First-principles data

TaCo₂ (Fd3̄m) | DFT (PBE) | average volume per atom: 12.6 Å3/atom [experiment: volume 12.59 Å³/atom (diffraction)]
Ni₃Fe (I4/mmm), biaxially strained by +2.4% in the (001) plane | DFT (PBEsol) | average volume per atom: 10.8 Å3/atom [experiment: unstrained Ni3Fe (Pm-3m): volume 11.14 Å³/atom (diffraction)]
W₂SSe₃ (P3̄m1), at 1.5 GPa | PBE+D3(BJ) | average volume per atom: 18.7 Å3/atom
ZrSi2N4 (Pm), -1% uniaxial strain along [100] | GFN1-xTB (tight binding) | average volume per atom: 12.6 Å3/atom
NbNiSi₂ (Pmm2) | PET-OMat-S (machine-learned potential) | average volume per atom: 14.1 Å3/atom
Li₂AuGa (F4̄3m) | DFT (PBEsol) | average volume per atom: 14.5 Å3/atom [experiment: volume 14.81 Å³/atom (diffraction)]
HfSnO4 (P-421m) | DFT (PBE) | average volume per atom: 12.7 Å3/atom
MgCdZn₂O₄ (Pm), biaxially strained by -1.6% in the (001) plane | DFT (PBE) | average volume per atom: 13.2 Å3/atom
Nd₂NiO₄ (I4/mmm), biaxially strained by -1% in the (110) plane | PET-OMat-S (machine-learned potential) | average volume per atom: 13.7 Å3/atom [experiment: unstrained Nd2NiO4 (I4/mmm): volume 12.96 Å³/atom (diffraction)]
YRh₂Si₂ (I4/mmm) | revTPSS | average volume per atom: 16.0 Å3/atom
CaMg₁₄Nb (P6̄m2), biaxially strained by -1.6% in the (0001) plane | PET-OMat-S (machine-learned potential) | average volume per atom: 22.5 Å3/atom
ZrMoS₄ (Cm) | GFN1-xTB (tight binding) (remark: doubtful: it relaxed to a cell whose proportions differ from the given one's by over 8%) | average volume per atom: 19.4 Å3/atom
PbHgSe₂ (R3̄m), at 1 GPa | MACE-MPA-0 (machine-learned potential) | average volume per atom: 26.4 Å3/atom
Sn2SSe (R-3m) | DFT (PBE) | average volume per atom: 26.9 Å3/atom
Ta₅Nb₂Ru₇ (P4/mmm), biaxially strained by +1.5% in the (001) plane | MACE-MPA-0 (machine-learned potential) | average volume per atom: 16.4 Å3/atom
calcite-type TiBO3 (R-3c) | PET-OMat-S (machine-learned potential) | average volume per atom: 9.6 Å3/atom [experiment: volume 9.42 Å³/atom (diffraction)]